First-principles data

| Formula | Space group | System | observed | Functional | Remark | Result |
|---|---|---|---|---|---|---|
| TaZr2W2Mo | Amm2 | - | - | DFT (LDA) | - | atomic volume 17.2 Å³/atom |
| ordered Cd0.2Zn0.8Se0.8Te0.2 | R3m, rhombohedral | at p = 1.5 GPa | - | DFT-HSE06 | - | calculated minimum direct band gap 0.703 eV |
| B2GeO3S3Zr | P1, triclinic | - | - | DFT-PBEsol | - | static relative permittivity 11.3 |
| NaLi2MoF6 | R-3 | +3% uniaxial strain along [0001], other dimensions held | - | LC-ωPBE | without LO-TO splitting | maximum zone-center phonon frequency (no LO-TO splitting) 523 cm-1 |
| ordered CdCuSi0.5Ge0.5 | P-6m2, hexagonal | - | - | vdW-DF-cx | - | N(E) within ~0.2 eV of E_F 0.368 states/eV per atom |
| MgPb2SnTe4 | P2/m, monoclinic | - | - | r²SCAN0 | - | calculated energy gap 1.17 eV |
| LaNiPtZn | R3m, rhombohedral | - | - | DFT-r2SCAN | - | crystallographic density D_x 9.724 g cm⁻³; mean distance to the closest neighbouring atom 2.604 Å; length of lattice vector a 4.301 Å; unit cell dimension c 14.64 Å; average distance from the Pt site to its 10 nearest neighbors 2.801 Å |
| zinc-blende BeSe | F-43m | +1.5% shear strain between [001] and [110] | BeSe (F-43m): highest zone-centre phonon = 501 cm⁻¹ (film, Raman scattering) | DFT-PBEsol | without LO-TO splitting | maximum zone-center phonon frequency (no LO-TO splitting) 515 cm-1 |
| Fe3PbSn2 | P-6m2, hexagonal | - | - | DFT-HSE06 | without LO-TO splitting | maximum zone-center phonon frequency (no LO-TO splitting) 252 cm-1 |
| 3R-NbS2 | R3m | - | - | optB88-vdW | - | N(E) within ~0.2 eV of E_F 0.988 states/eV per atom; Fermi velocity averaged over the Fermi surface 2.090 10⁵ m/s |
| BaPtSn | P-6m2 | - | - | PET-MAD-S 1.6 (machine-learned potential) | - | atomic volume 30.2 Å³/atom |
| Pd3Pt | I4/mmm, tetragonal | - | - | DFT-HSE06 | - | N(E) within ~0.2 eV of E_F 1.395 states/eV per atom; Fermi velocity averaged over the Fermi surface 3.356 10⁵ m/s |